{"formula": "tetragonal ordered Cd₀.₈Hg₀.₂Se (100)", "sg": "I4̄m2", "case": "6.5 Å thin film", "xc": "r2SCAN", "IP [eV]": 5.74}
{"formula": "tetragonal tin monosulfide (SnS)", "sg": "I4/m", "case": "(100) face, 5.5 Å thin film", "xc": "HSE06", "IP [eV]": 5.29, "observed": "SnS (orthorhombic (GeS-type, Pnma)): ionisation energy 4.87 eV ((100) face, XPS secondary cut-off)"}
{"formula": "orthorhombic germanium dioxide (GeO₂)", "sg": "Pna2₁", "case": "(100) face, 5.2 Å thin film", "xc": "PBEsol", "IP [eV]": 8.09}
{"formula": "orthorhombic ordered In₀.₄Al₀.₆P₀.₄As₀.₆ (100)", "sg": "Imm2", "case": "4.1 Å thin film", "xc": "TASK", "IP [eV]": 5.45}